Calculations on rhombohedral Ga3AlAs3Sb [R3m] (+1.2% [0001]/[1-100] shear strain) with DFT-LDA yield an energy relative to the unstrained cell of 0.367 meV/atom and a shear stress of 0.421 GPa. Calculations on monoclinic CdZn2HgSeTe3 [Cm] (+2% isotropic strain within the (001) plane) with r2SCAN+D3(BJ) yield a volume of 30.1 Å³/atom. Calculations on trigonal ZrHf2SSe5 [P3m1] with TASK yield a calculated smallest direct gap of 1.674 eV. Calculations on gray tin (tin) (+4.5% biaxial strain parallel to (001), zero out-of-plane strain) with r2SCAN+D3(BJ) yield a density of states within about 0.2 eV of the Fermi level of 0.068 states/eV per atom, an energy relative to the unstrained cell of 38.39 meV/atom and a mean in-plane stress, positive in tension of 3.582 GPa. With DFT (PBEsol), we obtain for orthorhombic NbMo4Si [Amm2] a volume of 15.1 Å³/atom. Calculations on Hg2SnGeAs4 [I-42m] with HSEsol yield a density of states within about 0.4 eV of the Fermi level of 0.070 states/eV per atom. With HSE06 hybrid DFT, we obtain for HP-bismuth oxide a volume of 16.3 Å³/atom. As measured, Bi2O3 (P-421c) has a volume of 16.88 Å³/atom (diffraction). With PET-OMat-S (machine-learned potential), we obtain for Y4FeRuNi2 [I4/mmm] a lowest optical phonon at the zone centre (negative if imaginary) of 80.30 cm⁻¹. Calculations on 3R-molybdenum diselenide (+1.5% uniaxial deformation along [1-100]) with rVV10 yield a lowest optical phonon at the zone centre (negative if imaginary) of 156.5 cm⁻¹. With DFT-LDA, we obtain for orthorhombic Cs4Au2BiSb [Amm2] a calculated band gap of 0.98 eV. With r2SCAN+rVV10, we obtain for cubic MnCoNiAl [F-43m] a formation energy of -0.52 eV/atom. Calculations on tetragonal ordered Na0.5Li1.5S [P-4m2] with DFT (PBEsol) yield a volume of 17.2 Å³/atom. With PET-OMat-S (machine-learned potential), we obtain for ScTeH [P-6m2] a shear modulus (Hill average) of 56.29 GPa, a Young's modulus (Hill average) of 134.5 GPa, an elastic constant C11 of 133.2 GPa, an elastic constant C12 of 34.09 GPa, an elastic constant C13 of 41.72 GPa and an elastic constant C33 of 163.4 GPa. Calculations on tetragonal Cu5SnSi [P4/mmm] with DFT (PBEsol) yield a bulk modulus of 134 GPa. With optPBE-vdW, we obtain for hexagonal ScNiAl [P-62m] a density of states within about 0.2 eV of the Fermi level of 0.830 states/eV per atom. With PET-OMat-S (machine-learned potential), we obtain for chalcopyrite silver gallium telluride (remark: without LO-TO splitting) a highest zone-center phonon of 190 cm-1. With HSE06 hybrid DFT, we obtain for CsKAsH [P3m1] a formation energy of -0.36 eV/atom. With DFT-LDA, we obtain for trigonal CdTiTeO6 [P312] (keeping the MgTiTeO6 lattice) a mean electronic relative permittivity of 4.983, a long-wavelength refractive index (mean over directions) of 2.232 and a birefringence (extraordinary less ordinary index) of -0.296. Calculations on trigonal InAl3SbAs3 [P3m1] with DFT-LDA yield a volume of 25.2 Å³/atom. Calculations on Ti3Zn2Cd [Cmmm] with r2SCAN+D3(BJ) yield a magnetic moment of 0.48 μB/atom. Calculations on monoclinic W2MoS3Se3 [Cm] with HSE06+D3(BJ) (remark: doubtful) yield an electron effective mass of 0.55 m_e. With DFT (PBEsol), we obtain for orthorhombic BaCoO2 [Cmcm] a formation energy of -1.76 eV/atom. With r2SCAN meta-GGA, we obtain for CsZnSb [R3m] a lattice constant a of 4.557 Å, a lattice constant c of 18.99 Å, a density of 4.667 g/cm³ and a mean distance to the nearest neighbour of 2.917 Å. With OFR2, we obtain for orthorhombic ordered Sn0.5Si0.5O2 [Cmmm] (+2% isotropic strain within the (010) plane) an energy relative to the unstrained cell of 17.18 meV/atom and a mean in-plane stress, positive in tension of 13.22 GPa.